DFT results

Crystal, Space group, System, measured, Functional, Remark, Result
Cd₂Pb₂S₃Se, P3m1, -, -, rev-vdW-DF2, -, volume 31.4 Å³ per atom
MoO₃Pb, Pm3̄m, 20 GPa, MoO3Pb (Pm-3m) at ambient pressure: a = 3.999 Å (neutron powder diffraction at room temperature), r²SCAN, -, lattice constant a 3.888 Å; density 9.919 g/cm³; mean distance to the nearest neighbour 2.105 Å; mean distance from the Pb site to its 12 nearest neighbours 2.749 Å
Mo₂P₄TaW, Amm2, -, -, GGA-PBEsol, -, density of states within about 0.2 eV of the Fermi level 0.388 states/eV per atom
orthorhombic lanthanum scandate, Pnma, -2% (001) biaxial strain, unstrained LaScO3 (Pnma): band gap 6.0 eV (onset of optical conductivity), GGA-PBE, -, calculated band gap 3.90 eV
Au₂LaMn, P4/mmm, -, -, DFT-LDA, doubtful: it includes the strain energy of another functional's geometry, formation energy -0.22 eV per atom
M'-yttrium tantalate, P2/c, -, volume 12.21 Å³/atom (diffraction), MACE-MPA-0+D3(BJ) (machine-learned potential), -, volume 12.4 Å³ per atom
Sb₃ScSe₄Te₂, R3m, +0.5% (0001) biaxial strain, -, PBE+D3(BJ), -, lattice constant a 4.067 Å; lattice constant c 57.34 Å; density 5.952 g/cm³; mean distance to the nearest neighbour 2.857 Å; shortest distance from Sb to its first shell of neighbours 2.791 Å; longest distance from Sb to its first shell of neighbours 3.051 Å
HfIn₂MgO₆, P6̄m2, -, -, GGA-PBE, -, formation energy -2.18 eV per atom
monoclinic hafnia, P2₁/c, -0.5% (100) biaxial strain, -, GGA-PBE, -, electron effective mass 1.48 electron masses
Cu₂O (copper(I) oxide), R3̄m, -, Cu2O (Pn-3m): volume 12.97 Å³/atom (diffraction), GGA-PBEsol, -, volume 20.2 Å³ per atom
CsBiF4, R-3m, +1.5% shear strain between [0001] and [1-100], -, DFT-LDA, -, energy relative to the unstrained cell 0.286 meV/atom; shear stress 0.322 GPa
As₃Ga₄P, R3m, +1% (0001) biaxial strain, -, GGA-PBE, -, strain normal to the (0001) plane -0.408 %
C₂SiSn, P6₃mc, uniaxial strain ε = -1% along [0001], -, GGA-PBE, -, mean transverse strain 0.143 %
α-MgH2, P42/mnm, -, -, GGA-PBEsol, -, calculated smallest direct gap 4.411 eV
AlNi₂Tl, P4/mmm, -, -, DFT-LDA, -, formation energy -0.05 eV per atom
Sr2Y2CP2, P-6m2, +3% uniaxial strain along [1-100], -, r²SCAN, -, density of states within about 0.2 eV of the Fermi level 0.108 states/eV per atom